First-principles data

When Pb4Sn3Se2Te5 (R3m) is calculated with PET-OMat-S (machine-learned potential), the volume is 32.8 Å³/atom. We ran DFT (PBEsol) on Cs₂NaLi₂Br₅ (P1) (uniaxial strain ε = +3% along [100]) and found that its lattice constant a is 4.595 Å, its lattice constant b is 8.030 Å, its lattice constant c is 10.02 Å, its density is 3.528 g/cm³, its mean distance to the nearest neighbour is 2.801 Å and its shortest distance from Cs to its first shell of neighbours is 3.468 Å. We ran DFT (r2SCAN) on TiMn₄Mo (F-43m) and found that its density is 8.223 g/cm³, its mean distance to the nearest neighbour is 2.469 Å, its lattice constant a is 6.647 Å and its mean distance from the Mn site to its 6 nearest neighbours is 2.350 Å. When LiMgIr₄Sn₄ (Pmm2) (-0.75% (001) biaxial strain) is calculated with mTASK, the theoretical band gap is 0.00 eV. When Na2Co2TeO6 (C2/m) is calculated with DFT (PBEsol), the net magnetic moment is 0.55 μB/atom. When Xe (P63/mmc) (at 2 GPa) is calculated with HSE06+D3, the theoretical band gap is 7.53 eV. In the lab, Xe (solid, Fm-3m) at ambient pressure shows a band gap of 9.3 eV (55 K). When Ru₂CuAl₆ (C2/m) (P = 5 GPa) is calculated with PET-OMAD-S (machine-learned potential), the volume is 13.3 Å³/atom. When GaAl₃B₂N₆ (P3m1) (P = 10 GPa) is calculated with HSE06@PBE, the theoretical band gap is 5.11 eV. When CuGaSi2O6 (R3) is calculated with hybrid DFT (HSE06), the formation energy is -2.12 eV/atom. When Zr₄NiCu (I422) is calculated with DFT (r2SCAN), the volume is 18.6 Å³/atom. We ran HISS on Ta₄Sb₂AsP (P-3m1) (with the lattice vectors of Hf₄Sb₂AsP) and found that its theoretical band gap is 0.00 eV. We ran DFT (PBEsol) on Hf₃Ni₃Ge₂Si (P-62m) (under biaxial strain of +3.6% in the (10-10) plane, other dimensions fixed) and found that its density of states within about 0.2 eV of the Fermi level is 0.527 states/eV per atom, its energy relative to the unstrained cell is 43.27 meV/atom and its mean in-plane stress, positive in tension is 12.16 GPa. When barium metaantimonate (C2/c) is calculated with SevenNet-0 (machine-learned potential), the volume is 16.0 Å³/atom. Measurements on BaSb2O6 (P-31m) find a volume of 15.59 Å³/atom (294 K, diffraction). When Cu₃Bi (I4/mmm) is calculated with hybrid DFT (HSE06), the density of states within about 0.2 eV of the Fermi level is 0.282 states/eV per atom and the mean Fermi velocity is 10.13 10⁵ m/s. We ran DFT (r2SCAN) on Pb₃Mg₃SSe₅ (P3m1) and found that its formation energy is -1.03 eV/atom. When Sr₂SH₂ (P-3m1) is calculated with DFT (r2SCAN), the onset of strong absorption (10 per μm) is 3.617 eV, the reflectance at 589 nm is 12.45 %, the refractive index at 589 nm is 2.090, the extinction coefficient at 589 nm is 0.000, the refractive index at 193 nm is 2.179 and the extinction coefficient at 193 nm is 1.171. We ran PET-OMat-S (machine-learned potential) on SiSn (P3m1) and found that its bulk modulus is 52 GPa. We ran r²SCAN+D3(BJ) on CdClI (P2₁/m) (uniaxial strain ε = +3.6% along [001]) and found that its theoretical band gap is 2.73 eV. When SrGeZnSb₂ (Cmc2₁) is calculated with DFT (PBEsol), the theoretical band gap is 0.00 eV. When NiFe₃O₆ (Cmmm) is calculated with vdW-DF (remark: not the ground state; doubtful: the cell isn't fully relaxed), the volume is 10.0 Å³/atom. We ran DFT (PBEsol) on iron thioindate (I-4) (-1.5% (110) biaxial strain) and found that its density of states within about 0.2 eV of the Fermi level is 0.519 states/eV per atom, its spin polarisation near the Fermi level is -99.98 %, its largest spin moment on one atom is 3.161 μB, its energy relative to the unstrained cell is 2.522 meV/atom and its mean in-plane stress, positive in tension is -1.108 GPa. We ran r²SCAN+SOC on Cu₈SnGe (P422) (uniaxial strain ε = +0.5% along [110]) and found that its density of states within about 0.2 eV of the Fermi level is 0.235 states/eV per atom, its energy relative to the unstrained cell is 0.115 meV/atom and its uniaxial stress, positive in tension is 0.568 GPa. We ran hybrid DFT (HSE06) on Ag₂CuAu₉ (C2/m) (+0.75% (100) biaxial strain) and found that its volume is 17.3 Å³/atom. We ran mBJ on CsSrBi (P4/nmm) and found that its onset of strong absorption (10 per μm) is 2.327 eV, its reflectance at 589 nm is 27.89 %, its refractive index at 589 nm is 3.223, its extinction coefficient at 589 nm is 0.209, its refractive index at 193 nm is 0.952 and its extinction coefficient at 193 nm is 1.047.